Q: What does r²SCAN+D3(BJ) give for RbTaOI₄ (C2, monoclinic)?
A: The ρ is 5.530 g/cm3, the mean nearest-neighbour (NN) spacing is 2.621 Å, the a is 14.64 Å, the unit-cell parameter b is 4.002 Å, the cell parameter along the c axis is 8.482 Å and the conventional-cell β is 107.3 °.

Task: estimate the WC result for Ta₂ZrC₃ (P4/nmm, tetragonal).
Answer: DOS near EF (about ±0.4 eV) 0.289 states/eV per atom

Q: What does DFT-r2SCAN give for Fr5CuO2Te (P4/mmm) (-1% biaxial strain in the (110) plane) (remark: without LO-TO splitting)?
A: The highest optical phonon frequency at Γ is 612 cm-1.

Q: What does DFT (LDA) give for PdBr₄ (I4₁md, tetragonal)?
A: The volume per atom is 24.4 Å^3/atom.

Q: What does N12-SX give for ordered Ba₀.₅Ca₀.₅S (R3̄m, rhombohedral)?
A: The computed band gap Eg is 3.17 eV.

Task: estimate the DFT-r2SCAN result for Ga2Al3P4As (Imm2) (-1.2% biaxial strain in the (010) plane).
Answer: static dielectric constant κ 10.3

Task: estimate the DFT-PBEsol result for SrAuIn₂Ge (I4mm, tetragonal) (+1% [110] uniaxial strain, lateral dimensions fixed).
Answer: lowest ω_opt(Γ) (< 0 if imaginary) 51.56 cm-1

Q: What does DFT (LDA) give for InGa₃P₃As (Cm, monoclinic)?
A: The volume per atom is 21.7 Å^3/atom.

Q: What does DFT-r2SCAN give for GaAl₃As₂P₂ (P3m1, trigonal) (remark: without LO-TO splitting)?
A: The highest optical phonon frequency at Γ is 444 cm-1.

Task: estimate the WC result for β-Ga2O3 (C2/m).
Answer: computed band gap Eg 1.99 eV
Experimentally, Ga2O3 (C2/m) has a band gap of 4.9 eV (direct).

Task: estimate the DD-r²SCANH result for MgSO₄ (Cmcm, orthorhombic).
Answer: computed band gap Eg 10.42 eV

Q: What does DFT-r2SCAN give for Ag₂Sc₂SSe₃ (C2, monoclinic)?
A: The electron band mass is 0.99 m_0.

Task: estimate the HSE03 result for GdInAl₃ (I4mm, tetragonal) (remark: not the ground state).
Answer: net magnetization 1.48 Bohr magnetons per atom

Task: estimate the MS0 result for LaFeGe₃ (I4mm, tetragonal).
Answer: computed band gap Eg 0.00 eV

Task: estimate the GFN1-xTB (tight binding) result for Si₂CGe (P3m1, trigonal) (+0.8% (0001) biaxial strain).
Answer: DOS near EF (about ±0.2 eV) 0.057 states/eV per atom, E(ε) − E(0) 1.369 meV per atom and mean in-plane normal stress in the tension-positive convention 1.732 GPa

Q: What does DFT-HSE06 give for CdTaN₂ (I4₁/amd, tetragonal)?
A: The DOS near EF (about ±0.2 eV) is 0.294 states/eV per atom.

Task: estimate the DFT-HSE06 result for MgZnAl (Imma, orthorhombic).
Answer: ΔEf -0.04 eV per atom

Q: What does MACE-MPA-0 (machine-learned potential) give for Y₂Ag₄Ga₃Si (Amm2, orthorhombic)?
A: The isotropic aggregate VS is 2.084 km/s and the Debye temperature derived from elastic moduli is 257.0 K.

Task: estimate the r²SCAN+D3(BJ) result for Pt2Pd2Cd (Immm).
Answer: computed band gap Eg 0.00 eV

Q: What does DFT-r2SCAN give for Au₂ZnGeS₄ (I4̄, tetragonal)?
A: The ρ is 6.494 g/cm3, the mean nearest-neighbour (NN) spacing is 2.325 Å, the a is 5.637 Å, the cell parameter along the c axis is 10.63 Å and the average distance from Au to its 4 nearest neighbors is 2.506 Å.

Q: What does PET-MAD-S 1.6 (machine-learned potential) give for SrMgZnGa₂ (I4̄m2, tetragonal) (-0.75% (110) biaxial strain)?
A: The lowest ω_opt(Γ) (< 0 if imaginary) is 91.35 cm-1.

Task: estimate the DFT-HSE06 result for BeNaAgSiSe4 (I-4) (-2.4% uniaxial strain along [110]).
Answer: computed direct band gap 2.728 eV

Task: estimate the DFT-HSE06 result for MnNbVO6 (P1).
Answer: net magnetization 0.56 Bohr magnetons per atom

Task: estimate the CHGNet 0.3.0 (machine-learned potential) result for ZnGeAs₂ (R3m, rhombohedral).
Answer: volume per atom 23.8 Å^3/atom
In experiments on ZnGeAs2 (I-42d), the volume is 22.40 Å³/atom (diffraction).